1. D022-TiGa3: PBEsol density 7.018 g/cm³, mean distance to the nearest neighbour 2.649 Å, lattice constant a 3.746 Å, lattice constant c 8.670 Å, mean distance from the Ga site to its 12 nearest neighbours 2.793 Å [measured: a = 3.795, c = 8.748 Å (diffraction)]
2. rock-salt GaN [Fm-3m]: WC shear modulus (Hill average) 167.5 GPa, Young's modulus (Hill average) 407.6 GPa, elastic constant C11 385.8 GPa, elastic constant C44 222.7 GPa, Poisson's ratio (Hill average) 0.217 [measured: GaN (P63mc): Young's modulus = 290 GPa, Poisson's ratio = 0.23 (biaxial strain, survey of literature data, x-ray lattice strain); GaN (hexagonal, P63mc): shear modulus = 121 GPa (Voigt average of measured single-crystal stiffnesses)]
3. In3P2As [No. 9]: GFN1-xTB (tight binding) bulk modulus 63 GPa
4. Cd2SSe [No. 8], Cm configuration, 56% heteroatomic pairs: revPBE (remark: doubtful: it includes the strain energy of another functional's geometry) formation energy -0.62 eV/atom